First-principles data

[DFT-r2SCAN] TiW2CN2 in Cm (remark: doubtful): room-temperature resistivity = 23.2 uOhm cm
[DFT-r2SCAN] cubic Cu3N (remark: without LO-TO splitting): highest Γ-point phonon frequency = 668 cm-1; vs experiment: Cu3N (cubic anti-ReO3, Pm-3m): highest zone-centre phonon = 629.1 cm⁻¹ (film, FTIR reflectivity and transmissivity)
[SG4] MgBe2SeS2 in Cc, -1.2% uniaxial strain along [001]: cell volume per atom = 17.4 Å3/atom
[AM05] KNa2POS3 in Cm, #8, ε_biax = +1.5% in the (001) plane: calculated smallest direct gap = 3.273 eV
[rev-vdW-DF2] 3R-MoSSe in R3m, #160, ε_biax = +1.5% in the (0001) plane: elastic strain energy = 6.005 meV/atom, half-trace of the in-plane stress tensor (compression negative) = 3.402 GPa
[DFT-HSE06] Cs2Hg3Zr2S8 in P-1, #2: calculated smallest direct gap = 3.126 eV
[PBEsol+U] MgCdZnO3 in P3m1: cell volume per atom = 13.2 Å3/atom
[DFT (LDA)] CdGaAsS in R3m, #160: calculated VBM–CBM gap = 0.34 eV
[optB88-vdW] AgBa2Br5 in C2/c, on the lattice of AgPb2Br5: calculated VBM–CBM gap = 2.22 eV
[SG4] FrRbAg2TeSe in C2/m, #12 (remark: doubtful: the gap is so narrow that the bands may be inverted): CBM effective mass = 0.04 mₑ
[DFT-r2SCAN] Na2LiAgBe4Sb4 in C2/m, #12 (remark: doubtful: this method may have relaxed the cell to another structure than the given one): directional harmonic mean hole mass ⟨1/mh*⟩⁻¹ = 0.372 mₑ, Voigt–Reuss–Hill shear modulus = 23.53 GPa, Young's modulus E in the Hill approximation = 59.05 GPa, frequency of the highest optical mode at Γ in the computed cell = 554.2 cm-1
[DFT-HSE06] BeHF in I212121, #24, -3% (100) biaxial strain, out-of-plane dimension fixed: calculated VBM–CBM gap = 8.16 eV
[PET-OMat-S (machine-learned potential)] delafossite PdCoO2: cell volume per atom = 10.5 Å3/atom
[DFT-HSE06] AgNO3 in R-3c, #167: cell volume per atom = 13.9 Å3/atom; vs experiment: AgNO3 (Pbca): volume = 12.97 Å³/atom (diffraction)
[DFT-HSE06] BaPtAu4 in Cmmm, #65, P = 4 GPa: N(E) within ~0.2 eV of EF = 0.255 states/eV per atom
[r2SCAN-L] FrPtF6 in R-3m, #166, ε_biax = +1% in the (0001) plane: cell volume per atom = 18.5 Å3/atom
[PET-OMat-S (machine-learned potential)] NbCoGa2 in P4/mmm, #123: lowest zone-centre optic mode frequency (negative when imaginary) = 126.3 cm-1
[SCAN+rVV10] Sn3C3Pb2 in R3m, #160 (remark: doubtful: it includes the strain energy of another functional's geometry): heat of formation = 0.80 eV atom⁻¹
[DFT-PBEsol] AgGaSnS4 in I-4, #82: CBM effective mass = 0.20 mₑ
[DFT (LDA)] WMo2S5Te in P3m1, #156: cell volume per atom = 18.0 Å3/atom
[DFT-r2SCAN] YHfAs in P4/nmm, #129: phonon-limited in-plane resistivity ρab at 300 K = 28.42 uOhm cm, ρph(300 K) along c = 107.6 uOhm cm, λe-ph = 0.366, electron MFP at 300 K = 4.619 nm
[DFT-HSE06] RbYS2 in R-3m, on the lattice of CsYS2: calculated VBM–CBM gap = 3.30 eV; vs experiment: RbYS2 (R-3m): band gap = 4.04 eV (doped, band edge in photoluminescence excitation)
[HISS] SnSi5C6 in Pmm2: compression modulus = 227 GPa
[DFT-r2SCAN] PdNiO2 in R-3m, -1% biaxial strain in the (0001) plane: cell volume per atom = 10.4 Å3/atom
[DFT-r2SCAN] ordered Sr2Sb0.5As0.5 in P4/mmm, #123: room-temperature resistivity = 32.4 uOhm cm
[DFT-r2SCAN] HgSc4As4Se in R3m, +3% uniaxial strain along [11-20], other dimensions held: elastic strain energy = 5.754 meV/atom, σ (uniaxial, tension positive) = 2.124 GPa
[SOGGA] LiBSe2 in I-42d: average electronic part of the relative permittivity = 6.431, n∞ (orientational average) = 2.536, birefringence (ne − no) = 0.024
[DFT-r2SCAN] Y2NiAg in Amm2, #38, [001]–[100] shear strain: +4.5%: average nearest-neighbour interatomic distance = 2.844 angstrom, minimum distance from Y to its nearest neighbors = 2.932 angstrom, maximum first-shell Y–neighbour separation r_max = 3.083 angstrom
[SCAN+rVV10] SnSiS2Se2 in C2: cell volume per atom = 26.3 Å3/atom
[SevenNet-l3i5 (machine-learned potential)] CaAl2Ge2O8 in P-3, #147: cell volume per atom = 14.2 Å3/atom
[PET-MAD-S 1.6 (machine-learned potential)] ordered Cd0.4Zn0.6O in Cm, #8, +2.4% strain along the [100] axis, no transverse cell relaxation (remark: without LO-TO splitting): highest Γ-point phonon frequency = 528 cm-1
[OFR2] Ni6InSb in P-6m2 (remark: doubtful: it includes the strain energy of another functional's geometry): heat of formation = -0.12 eV atom⁻¹